DFT results

r2SCAN predicts that Na4Zn3V3O12Cl (space group P63) has an electronic permittivity by r2SCAN of 2.60.

r²SCAN+U predicts that AgCu4Ta3O12 (space group P-1) has a density of 8.40 g/cm³ and an energy above competing phases of 51 meV/atom.

phonons alone in r²SCAN, at 300 K predicts that Hf5Mo9N5 (space group P4/mmm) has a mean free path of electrons at 300 K in r2SCAN of 7.7 nm.

r²SCAN+rVV10 predicts that defect chalcopyrite cadmium gallium telluride has a volume of 32 Å³ per atom. Measurements on CdGa2Te4 (I-4) find a volume of 31.32 Å³/atom (diffraction).

r²SCAN, of the electrons alone, at long wavelengths gives Pb3Bi2Te6 (space group Cmcm) a birefringence of 0.319 and a refractive index of 4.947.

r²SCAN+U predicts that iron(III) antimonate (space group Pbcn) has a free path beyond which half of the heat is carried at 300 K by the Boltzmann equation in r2SCAN+U of 46.8 nm and a share of the heat-carrying phonons' scattering that is by four-phonon collisions at 300 K by the Boltzmann equation in r2SCAN+U of 2.9 %.

r2SCAN predicts that the (110) surface plane of KMo4O6 (space group P4/mbm) has a surface energy of 0.7 J/m².

r2SCAN gives Co5CdIn10 (space group P2/m) (remark: the magnetic order is undecided) a magnetisation of 0.12 T, a size of the spin polarisation at Fermi level of 48 % and a lead of parallel spins over the best other order of 2 meV per magnetic atom.

r²SCAN+rVV10 predicts that Cd2AsI (space group Pmc21) has a lattice thermal conductivity along a at 300 K by the Boltzmann equation in r2SCAN of 0.93 W/(m K), a lattice thermal conductivity along b at 300 K by the Boltzmann equation in r2SCAN of 0.58 W/(m K), a lattice thermal conductivity along c at 300 K by the Boltzmann equation in r2SCAN of 0.77 W/(m K), a free path beyond which half of the heat is carried at 300 K by the Boltzmann equation in r2SCAN of 12.4 nm, a mean lattice thermal conductivity with one isotope of each element at 300 K by the Boltzmann equation in r2SCAN of 0.76 W/(m K) and a share of the heat-carrying phonons' scattering that is by four-phonon collisions at 300 K by the Boltzmann equation in r2SCAN of 29.9 %.

r2SCAN gives NaTaO2 (space group P63/mmc) a formation energy of -2.5 eV per atom.

the Bethe-Salpeter equation (on r²SCAN's bands, from G0W0's gap) predicts that KIn4(PF6)4Br (space group I4) (gap: G0W0) has a calculated photon energy of the first bright exciton (counted from G0W0's gap) of 5.51 eV.

r²SCAN+rVV10 gives the (110) surface plane of Sn4Bi3 (space group I-43d) a work function of 4.2 eV.